First-principles data

Sc2CS [P6_3/mmc], As incorporated on the S sublattice, 1 of 8 replaced
functional: HSE12s+SOC
DOS near E_F (about ±0.4 eV): 0.103 states/eV per atom

Zr3Ge [P1], neutral Zr-on-Ge antisite defect, 32 atoms per supercell
functional: AM05
DOS near E_F (about ±0.4 eV): 1.005 states/eV per atom

HfTi3C2As2 [P3m1], Ta incorporated on the Ti sublattice (site 1 of 3), 1 of 12 replaced
functional: DFT-PBEsol
DOS near E_F (about ±0.4 eV): 0.522 states/eV per atom

Mg14NbGa [P-6m2], neutral O interstitial, 32 atoms per supercell
functional: MS2
DOS near E_F (about ±0.4 eV): 0.424 states/eV per atom

CrB-type nickel monoboride, O incorporated on the B sublattice, 1 of 12 replaced
functional: DFT (LDA)
DOS near E_F (about ±0.4 eV): 0.392 states/eV per atom

A15 trimolybdenum silicide, Ti incorporated on the Si sublattice, 1 of 8 replaced
functional: DFT (r2SCAN)
DOS near E_F (about ±0.4 eV): 0.497 states/eV per atom

Co2FeSi [Pm-3m]
functional: DFT (LDA)
DOS near E_F (about ±0.4 eV): 0.994 states/eV per atom
spin polarization around the Fermi energy: -58.14 %
max. atomic spin moment m_s: 2.697 μ_B
experiment: Co2FeSi (L2_1 full Heusler, Fm-3m): ordered moment 2.6 μB (for Fe, 300 K, XMCD at L2)

TaAu5 [P4/mmm], neutral Au vacancy (site 2 of 3), 24-atom cell
functional: DFT (r2SCAN)
DOS near E_F (about ±0.4 eV): 0.446 states/eV per atom

Sc4O [C2/c], Mo substituting for Sc (14-fold site), 1 in 24
functional: DFT-PBEsol
DOS near E_F (about ±0.4 eV): 1.214 states/eV per atom
spin polarization around the Fermi energy: -3.53 %
total spin magnetic moment of the cell: 3.069 μ_B
max. atomic spin moment m_s: 0.112 μ_B

TaNb3W3Mo [R3m]
functional: MS-B86bl
DOS near E_F (about ±0.4 eV): 0.719 states/eV per atom

Ti5As3 [P6_3/mcm], neutral As-site vacancy, 32 atoms per supercell
functional: HISS
DOS near E_F (about ±0.4 eV): 0.510 states/eV per atom

LaNiGa [P6_3/mmc], neutral Ga-site vacancy, 24 atoms per supercell
functional: DFT-PBEsol
DOS near E_F (about ±0.4 eV): 0.892 states/eV per atom

SnPt23Al8 [P4/mmm]
functional: r2SCAN+SOC
DOS near E_F (about ±0.4 eV): 0.413 states/eV per atom

MgAg5Zn2 [I4/mcm], neutral Zn-site vacancy, 32 atoms per supercell
functional: r2SCAN-L
DOS near E_F (about ±0.4 eV): 0.281 states/eV per atom

TiRhAs [P31m]
functional: r2SCAN+SOC
DOS near E_F (about ±0.4 eV): 0.667 states/eV per atom

ZrTi3Ge3Si5 [P2], Ga incorporated on the Ge sublattice (next to 2 Ge, 7 Si, 3 Ti and 2 Zr), 1 of 9 replaced
functional: DFT (r2SCAN)
DOS near E_F (about ±0.4 eV): 0.371 states/eV per atom

Pd12GaSb3 [P4/mmm]
functional: N12
DOS near E_F (about ±0.4 eV): 0.475 states/eV per atom

Ti4V3C3N4 [R3m], Sn incorporated on the Ti sublattice (site 1 of 4), Sn doping level: 25%
functional: hybrid DFT (HSE06)
DOS near E_F (about ±0.4 eV): 0.288 states/eV per atom

Ti5O2 [C2/c]
functional: SOGGA
DOS near E_F (about ±0.4 eV): 0.670 states/eV per atom

TiMoS2Se2 [P3m1], neutral F interstitial, 24 atoms per supercell
functional: HSE12
remark: doubtful: the cell, or its vacuum, may be too small for this result
DOS near E_F (about ±0.4 eV): 0.121 states/eV per atom

G-phase Ti6Co7Al16, Sc incorporated on the Ti sublattice, 1 of 6 replaced
functional: DFT-PBEsol
DOS near E_F (about ±0.4 eV): 0.728 states/eV per atom
spin polarization around the Fermi energy: -3.13 %
total spin magnetic moment of the cell: 2.159 μ_B
max. atomic spin moment m_s: 0.230 μ_B

SrMgCu2Si2 [C2/m]
functional: DFT (r2SCAN)
DOS near E_F (about ±0.4 eV): 0.385 states/eV per atom

Ti4TaW13 [Cm], intermediate pair configuration
functional: DFT-PBEsol
DOS near E_F (about ±0.4 eV): 0.766 states/eV per atom

Pd3AuBi2Sb6 [R-3]
functional: optB88-vdW
DOS near E_F (about ±0.4 eV): 0.404 states/eV per atom